Simulation summary

Task: estimate the r2SCAN result for W₃Pt₂Si₄ (C2/m).
Answer: atomic volume 14.4 Å3/atom

Q: What does PBE give for CaAl2 (P6/mmm) (started as P6/mmm)?
A: The heat of formation is -0.26 eV/atom.
As measured, CaAl2 (Fd-3m) has a formation enthalpy of -100 kJ/mol.

Task: estimate the TPSS result for SnWS₃Se (P3m1).
Answer: calculated bandgap 0.00 eV

Task: estimate the PBE result for Au2NaClBr2 (P3m1) (at 0.5 GPa).
Answer: atomic volume 24.1 Å3/atom

Task: estimate the LDA result for C40 moly disilicide.
Answer: atomic volume 13.0 Å3/atom
In experiments on MoSi2 (I4/mmm), the volume is 13.42 Å³/atom (diffraction).

Q: What does r2SCAN give for Al₂B₂N₃Sb (Cm) (remark: doubtful: it includes the strain energy of another functional's geometry)?
A: The heat of formation is -0.58 eV/atom.

Task: estimate the r²SCAN+rVV10 result for InHgAsS₃ (Cc) (on the lattice of AgHgAsS3).
Answer: calculated bandgap 0.16 eV

Q: What does PBE0 give for W₃TeO₁₂ (Pmm2)?
A: The calculated direct band gap is 3.435 eV.

Q: What does SevenNet-0 (machine-learned potential) give for ordered Sn₀.₁Ge₀.₉ (R3m) (-1.2% uniaxial strain along [1-100])?
A: The atomic volume is 24.9 Å3/atom.

Q: What does PBEsol give for ordered Cd₀.₂₅Zn₀.₇₅S (P3m1) (+2.4% uniaxial strain along [1-100])?
A: The hole effective mass (harmonic mean over directions) is 0.461 m_0, the energy relative to the unstrained structure is 2.863 meV atom⁻¹ and the uniaxial stress (tension positive) is 1.890 GPa.

Task: estimate the GW (G0W0 from PBE) result for BaAl₂TiO₆ (P4/mmm).
Answer: calculated bandgap 1.29 eV

Q: What does PET-OMat-S (machine-learned potential) give for CdCo₃O₄ (P3m1)?
A: The c44 is 20.05 GPa, the ν (Hill average) is 0.404, the isotropic aggregate VP is 5.138 km/s, the transverse sound velocity vt of the polycrystalline aggregate is 2.064 km/s and the Debye temperature derived from elastic moduli is 292.8 K.

Task: estimate the PBE result for Pt₂MnGa (Fm3̄m) (on the lattice of Ni2MnGa).
Answer: total magnetic moment per atom 0.96 Bohr magnetons per atom

Q: What does PBE give for Nd₂O₂Se (neodymium oxyselenide) (P3̄m1) (-1% biaxial strain in the (0001) plane)?
A: The atomic volume is 19.1 Å3/atom.
Experimentally, unstrained Nd2O2Se (P-3m1) has a volume of 19.12 Å³/atom (diffraction).

Task: estimate the PBEsol result for PbSrHf₂O₆ (P4/mmm).
Answer: heat of formation -3.05 eV/atom

Task: estimate the r2SCAN result for ordered W₀.₅Mo₀.₅STe (P6̄m2) (remark: doubtful: it includes the strain energy of another functional's geometry).
Answer: heat of formation -0.43 eV/atom